We ran BLYP on YScGaN3 (Imm2) and found that its directional harmonic mean hole mass ⟨1/m$_h$*⟩⁻¹ is 0.663 mₑ.
We ran GGA-PBEsol on ScGaN2 (P3m1) and found that its static dielectric constant is 12.4.
We ran GGA-PBE on Ge3Si3N8 (P-6) (+0.5% biaxial strain in the (0001) plane) and found that its calculated band gap is 2.89 eV.
We ran GGA-PBEsol on MoZrCN (P4/mmm, #123) (remark: without LO-TO splitting) and found that its top zone-centre optical mode is 581 cm⁻¹.
When MgZnSnGeO₆ (R3) is calculated with PBE+D3, the calculated smallest valence-to-conduction band gap at the same k-point is 2.591 eV.
When antiperovskite Cr3GaN (Pm-3m) (+1.5% uniaxial strain along [111]) is calculated with TPSS, the DOS within ~0.2 eV of E$_F$ is 1.015 states/eV per atom.
When YSc$_2$In$_2$N$_5$ (Immm, #71) (biaxially strained by -2% in the (100) plane) is calculated with GGA-PBEsol, the longest N bond length in the first coordination shell is 2.332 angstrom and the strain perpendicular to the (100) plane is 1.136 %.
We ran PBE+D3(BJ) on antimony selenide iodide (SbSeI) (Pnma, #62) (biaxially strained by +2.4% in the (100) plane) and found that its lattice parameter a is 8.466 angstrom, its b lattice parameter is 4.206 angstrom, its cell length c is 10.65 angstrom, its ρ$_{calc}$ is 5.738 g/cm3, its ⟨d$_{NN}$⟩ is 2.821 angstrom and its minimum first-shell coordination distance d$_{min}$ of Sb is 2.649 angstrom. Experimentally, SbSeI (Pnma) has a = 8.698, b = 4.127, c = 10.412 Å (diffraction, on the paper's own axes). Experimentally, unstrained SbSeI (Pnma) has a density of 5.88 g/cm³ (298 K, X-ray).
When Mg3Co5O8 (P3m1) is calculated with GGA-PBEsol (remark: not the ground state), the volume is 11.4 Å³/atom.
We ran r2SCAN meta-GGA on Ag$_2$NiSn (Pm, #6) (biaxially strained by +3.6% in the (001) plane) and found that its calculated band gap is 0.00 eV.
When MnFeNi$_2$ (Pmmm, #47) (keeping the MnFePt$_2$ lattice) is calculated with PW91, the DOS within ~0.4 eV of E$_F$ is 0.938 states/eV per atom and the max. atomic spin moment m$_s$ is 4.005 Bohr magnetons.
We ran GGA-PBEsol on Sn3Si4Ge7 (Cm) and found that its lattice parameter a is 17.79 angstrom, its b lattice parameter is 4.089 angstrom, its cell length c is 10.03 angstrom, its ρ$_{calc}$ is 4.794 g/cm3, its ⟨d$_{NN}$⟩ is 2.447 angstrom and its conventional unit cell angle β is 111.9 deg.